First-principles data

1. CaZn2P2 (P-3m1), at 5 GPa: LDA V/N 17.0 A^3/atom; vs expt.: CaZn2P2 (P-3m1) at ambient pressure: volume 19.31 Å³/atom (diffraction)
2. scheelite-type barium tungstate (#88): PBEsol C44 26.65 GPa, frequency of the highest optical mode at Γ in the computed cell 916.6 cm⁻¹, Poisson's ratio (Hill) 0.325, longitudinal sound speed in the polycrystalline material 3.860 km s⁻¹, speed of sound (shear waves, polycrystal) 1.968 km s⁻¹, Debye characteristic temperature from elastic data 258.1 K
3. Ti (Im-3m): MEAM (force field) V/N 17.4 A^3/atom; vs expt.: volume 17.68 Å³/atom (298 K, diffraction)
4. Ta2Mo3 (#166): PBEsol V/N 16.2 A^3/atom
5. PtCu3 (#221), (111) plane strained biaxially by +0.75%: SevenNet-l3i5 (machine-learned potential) ΔE vs. the undeformed cell 1.336 meV/atom, mean in-plane stress σ∥ (positive = tensile) 2.170 GPa
6. 3R-InCuO2: PET-OMAD-S (machine-learned potential) C44 13.16 GPa, Poisson's ratio (Hill) 0.385, longitudinal sound speed in the polycrystalline material 5.246 km s⁻¹, speed of sound (shear waves, polycrystal) 2.268 km s⁻¹, Debye characteristic temperature from elastic data 319.2 K
7. ordered Al0.25Sc0.25In0.5N (#166): r2SCAN V/N 11.3 A^3/atom
8. AuTa (#123): PBEsol DOS within ~0.2 eV of EF 0.686 states/eV per atom, ⟨vF⟩ 6.178 10⁵ m/s, Hill-averaged shear modulus GH 82.16 GPa, Young's modulus (Voigt–Reuss–Hill average) 219.2 GPa, C11 324.5 GPa, C12 137.8 GPa